PBE gives GaAlNP (space group P3m1, no. 156) (remark: doubtful) a shear modulus (VRH average) of 61.48 GPa, a Young's modulus (Voigt–Reuss–Hill average) of 154.5 GPa, a C11 of 185.4 GPa, a C12 of 61.79 GPa, a C13 of 54.47 GPa and a C33 of 246.1 GPa.
SevenNet-0 (machine-learned potential) gives IrSi (space group Pm-3m) (remark: doubtful: the cell is unstable against strain in DFT) a shear modulus (VRH average) of 30.21 GPa, a Young's modulus (Voigt–Reuss–Hill average) of 87.62 GPa, a C11 of 324.5 GPa, a C12 of 275.8 GPa, a C44 of 34.87 GPa and a Hill-averaged Poisson ratio of 0.450.
PBEsol gives rock-salt LiBr a shear modulus (VRH average) of 19.03 GPa, a Young's modulus (Voigt–Reuss–Hill average) of 46.82 GPa, a C11 of 52.69 GPa, a C12 of 16.98 GPa and a C44 of 19.86 GPa. When it is measured, the shear modulus is 14.7 GPa (rock salt, 300 K, Hill average of single-crystal elastic constants, ultrasonic pulse), the Young's modulus is 37.67 GPa (NaCl structure, polycrystal, 298 K, Voigt-Reuss-Hill average of single-crystal constants, from single-crystal elastic constants), the C11 is 39.4 GPa (single crystal, 298 K), the C12 is 18.9 GPa (NaCl type, single crystal, 300 K, adiabatic) and the C44 is 19.3 GPa.
SevenNet-0 (machine-learned potential) gives Li2BiNbO6 (space group R3, no. 146) a shear modulus (VRH average) of 51.99 GPa, a Young's modulus (Voigt–Reuss–Hill average) of 128.7 GPa, a C11 of 143.9 GPa, a C12 of 44.97 GPa, a C13 of 50.03 GPa and a C33 of 159.6 GPa.
SevenNet-l3i5 (machine-learned potential) predicts that MgZnSi2O6 (space group R3, no. 146) has a shear modulus (VRH average) of 91.52 GPa, a Young's modulus (Voigt–Reuss–Hill average) of 235.8 GPa, a C11 of 398.0 GPa, a C12 of 151.3 GPa, a C13 of 73.90 GPa and a C33 of 308.9 GPa.
PET-OMAD-S (machine-learned potential) gives MoGeC2 (space group P3m1) a shear modulus (VRH average) of 43.17 GPa, a Young's modulus (Voigt–Reuss–Hill average) of 120.8 GPa, a C11 of 293.7 GPa, a C12 of 133.0 GPa, a C13 of 145.9 GPa and a C33 of 377.5 GPa.
SevenNet-0 (machine-learned potential) predicts that ordered Cs0.5Na0.5F (space group R-3m, no. 166) has a shear modulus (VRH average) of 9.65 GPa, a Young's modulus (Voigt–Reuss–Hill average) of 25.76 GPa, a C11 of 37.69 GPa, a C12 of 23.74 GPa, a C13 of 16.04 GPa and a C33 of 46.91 GPa.
PBE predicts that BaHgO2 (space group R-3m, no. 166) has a shear modulus (VRH average) of 8.37 GPa, a Young's modulus (Voigt–Reuss–Hill average) of 23.78 GPa, a C11 of 61.89 GPa, a C12 of 31.44 GPa and a C13 of 40.31 GPa.
PBEsol predicts that GaAl2Bi3 (space group P3m1, no. 156) (fixed GaAl2Sb3 cell) has a shear modulus (VRH average) of 22.07 GPa, a Young's modulus (Voigt–Reuss–Hill average) of 59.38 GPa, a C11 of 98.55 GPa, a C12 of 49.12 GPa, a C13 of 44.09 GPa and a C33 of 103.4 GPa.
SevenNet-l3i5 (machine-learned potential) gives Zr5TiN6 (space group P-3m1, no. 164) a shear modulus (VRH average) of 123.3 GPa, a Young's modulus (Voigt–Reuss–Hill average) of 317.1 GPa, a C11 of 399.0 GPa, a C12 of 161.8 GPa, a C13 of 179.5 GPa and a C33 of 379.1 GPa.
MACE-MPA-0 (machine-learned potential) predicts that NaPb3 (space group Pm-3m, no. 221) has a shear modulus (VRH average) of 12.13 GPa, a Young's modulus (Voigt–Reuss–Hill average) of 32.46 GPa, a C11 of 46.21 GPa, a C12 of 27.04 GPa, a C44 of 14.19 GPa and a Hill-averaged Poisson ratio of 0.338.
SevenNet-0 (machine-learned potential) predicts that GaAlPBi (space group Pmm2, no. 25) (remark: doubtful: it relaxed to a cell whose proportions differ from the given one's by over 8%) has a shear modulus (VRH average) of 12.85 GPa, a Young's modulus (Voigt–Reuss–Hill average) of 35.25 GPa, a Hill-averaged Poisson ratio of 0.371, a longitudinal sound speed in the polycrystalline material of 3.459 km s⁻¹, a speed of sound (shear waves, polycrystal) of 1.564 km s⁻¹ and a Debye temperature derived from elastic moduli of 175.9 K.
PBE predicts that TiO2 (space group P42/mnm) (on the lattice of SnO2) (remark: doubtful) has a shear modulus (VRH average) of 65.81 GPa, a Young's modulus (Voigt–Reuss–Hill average) of 152.8 GPa, a C11 of 118.2 GPa, a C12 of 9.64 GPa, a C13 of 77.42 GPa and a C33 of 222.5 GPa. Measurements on unstrained TiO2 (phase not stated) find a shear modulus of 113 GPa (polycrystal, 298 K). Measurements on unstrained TiO2 (rutile, P42/mnm) find a Young's modulus of 290 GPa.
PBE predicts that Ga3Al2As4Sb (space group R3m, no. 160) (remark: doubtful) has a shear modulus (VRH average) of 29.08 GPa, a Young's modulus (Voigt–Reuss–Hill average) of 74.94 GPa, a C11 of 99.72 GPa, a C12 of 49.27 GPa, a C13 of 27.71 GPa and a C33 of 122.8 GPa.
SevenNet-0 (machine-learned potential) predicts that Bi2O2Se (space group I4/mmm, no. 139) has a shear modulus (VRH average) of 24.37 GPa, a Young's modulus (Voigt–Reuss–Hill average) of 66.06 GPa, a C11 of 135.4 GPa, a C12 of 71.67 GPa, a C13 of 43.12 GPa and a C33 of 110.7 GPa. As measured, it has a Young's modulus of 59.9 GPa.
EAM (force field) gives Cu2ZrPd (space group P4/mmm, no. 123) a shear modulus (VRH average) of 34.46 GPa, a Young's modulus (Voigt–Reuss–Hill average) of 95.58 GPa, a C11 of 212.0 GPa, a C12 of 71.52 GPa, a C13 of 137.1 GPa and a C33 of 151.4 GPa.
revPBE gives ordered In0.5Sc0.5N (space group P4/mmm, no. 123) a shear modulus (VRH average) of 108.2 GPa, a Young's modulus (Voigt–Reuss–Hill average) of 266.1 GPa, a C11 of 337.0 GPa, a C12 of 56.08 GPa and a C13 of 111.3 GPa.
SevenNet-0 (machine-learned potential) gives Sr3Hf2NbO9 (space group P-3m1) a shear modulus (VRH average) of 72.61 GPa, a Young's modulus (Voigt–Reuss–Hill average) of 188.8 GPa, a C11 of 248.7 GPa, a C12 of 103.8 GPa, a C13 of 119.1 GPa and a C33 of 234.1 GPa.
MACE-MPA-0 (machine-learned potential) predicts that CuNi2O3 (space group Cmmm, no. 65) has a shear modulus (VRH average) of 91.99 GPa, a Young's modulus (Voigt–Reuss–Hill average) of 239.3 GPa, a Hill-averaged Poisson ratio of 0.301, a longitudinal sound speed in the polycrystalline material of 6.968 km s⁻¹, a speed of sound (shear waves, polycrystal) of 3.719 km s⁻¹ and a Debye temperature derived from elastic moduli of 583.5 K.
LDA gives zinc-blende CdSe (space group F-43m, no. 216) a shear modulus (VRH average) of 16.48 GPa, a Young's modulus (Voigt–Reuss–Hill average) of 45.04 GPa, a C11 of 68.80 GPa, a C12 of 49.74 GPa and a C44 of 23.78 GPa. Measurements on CdSe (F-43m) find a Young's modulus of 53 GPa (film, on GaSb (211)B substrate, nanoindentation). Measurements on CdSe (P63mc) find a shear modulus of 15.29 GPa (polycrystal, 295 K, from pulse-echo speeds of sound).
GFN1-xTB (tight binding) gives hexagonal diamond Si (space group P63/mmc) a shear modulus (VRH average) of 44.82 GPa, a Young's modulus (Voigt–Reuss–Hill average) of 113.9 GPa, a C11 of 151.0 GPa, a C12 of 53.51 GPa and a C13 of 41.50 GPa. Experimentally, Si (Fd-3m) has a shear modulus of 67 GPa (polycrystal, 298 K). Experimentally, Si (phase not stated) has a Young's modulus of 164 GPa (polycrystal, indentation modulus, as-grown fluidized-bed granules, nanoindentation).
PBE gives ordered Mg0.5Zn0.5O (space group Cmmm, no. 65) a shear modulus (VRH average) of 35.88 GPa, a Young's modulus (Voigt–Reuss–Hill average) of 97.37 GPa, a Hill-averaged Poisson ratio of 0.357, a longitudinal sound speed in the polycrystalline material of 6.400 km s⁻¹ and a speed of sound (shear waves, polycrystal) of 3.018 km s⁻¹.
MACE-MPA-0 (machine-learned potential) gives Fe3CoNi8 (space group P2/m, no. 10) a shear modulus (VRH average) of 101.2 GPa and a Young's modulus (Voigt–Reuss–Hill average) of 260.8 GPa.
MACE-MPA-0 (machine-learned potential) predicts that ScGaO3 (space group R32, no. 155) has a shear modulus (VRH average) of 75.34 GPa, a Young's modulus (Voigt–Reuss–Hill average) of 198.1 GPa, a max. Γ phonon freq. (computed cell) of 655.6 cm^-1, an energy relative to the R3c ordering of 11.93 meV/atom, a Hill-averaged Poisson ratio of 0.315 and a longitudinal sound speed in the polycrystalline material of 7.529 km s⁻¹.
MACE-MPA-0 (machine-learned potential) gives Pt3Cd3In2 (space group Pmm2) a shear modulus (VRH average) of 16.17 GPa and a Young's modulus (Voigt–Reuss–Hill average) of 46.02 GPa.
PBE predicts that GeO2 (space group R32) has a shear modulus (VRH average) of 13.23 GPa, a Young's modulus (Voigt–Reuss–Hill average) of 35.88 GPa, a C11 of 47.22 GPa, a C12 of 22.29 GPa and a C13 of 38.32 GPa. Experiment gives GeO2 (amorphous, glass) a Young's modulus of 43.3 GPa. Experiment gives GeO2 (amorphous, vitreous) a shear modulus of 18.1 GPa (298 K).
MACE-MPA-0 (machine-learned potential) gives MnFeNi6 (space group P4/mmm) a shear modulus (VRH average) of 99.39 GPa, a Young's modulus (Voigt–Reuss–Hill average) of 255.3 GPa, a C11 of 289.1 GPa, a C12 of 151.0 GPa, a C13 of 153.3 GPa and a C33 of 282.5 GPa.
PET-OMAD-S (machine-learned potential) gives RbIn3Se2 (space group P6/mmm) a shear modulus (VRH average) of 4.99 GPa, a Young's modulus (Voigt–Reuss–Hill average) of 14.16 GPa and a Hill-averaged Poisson ratio of 0.418.
LDA predicts that wurtzite InN (remark: doubtful) has a shear modulus (VRH average) of 54.97 GPa, a Young's modulus (Voigt–Reuss–Hill average) of 146.6 GPa, a C11 of 227.0 GPa, a C12 of 119.7 GPa, a C13 of 97.64 GPa and a C33 of 239.1 GPa. In experiments on it, the C12 is 104 GPa (wurtzite, 300 K). In experiments on InN (P63mc), the C11 is 225 GPa (film, grazing-incidence inelastic x-ray scattering), the C13 is 108 GPa (film, grazing-incidence inelastic x-ray scattering) and the C33 is 265 GPa (film, grazing-incidence inelastic x-ray scattering).
GFN1-xTB (tight binding) gives B1 TiC a shear modulus (VRH average) of 140.1 GPa, a Young's modulus (Voigt–Reuss–Hill average) of 358.8 GPa, a C11 of 463.2 GPa, a C12 of 177.4 GPa, a C44 of 138.2 GPa and a Hill-averaged Poisson ratio of 0.281. When it is measured, the shear modulus is 186 GPa (single crystal, 298 K), the Young's modulus is 451 GPa (NaCl type, 298 K), the C11 is 500 GPa, the C12 is 110 GPa (single crystal), the C44 is 175 GPa (NaCl structure) and the Poisson's ratio is 0.199 (cubic, polycrystal, 293 K, isotropic average from single-crystal data).
EAM (force field) predicts that Fe3Co5 (space group Pmm2) has a shear modulus (VRH average) of 44.86 GPa and a Young's modulus (Voigt–Reuss–Hill average) of 122.7 GPa.
MACE-MPA-0 (machine-learned potential) predicts that SrZrPd4Si4 (space group P4mm, no. 99) has a shear modulus (VRH average) of 32.26 GPa, a Young's modulus (Voigt–Reuss–Hill average) of 88.58 GPa, a C11 of 166.9 GPa, a C12 of 73.70 GPa, a C13 of 102.7 GPa and a C33 of 153.0 GPa.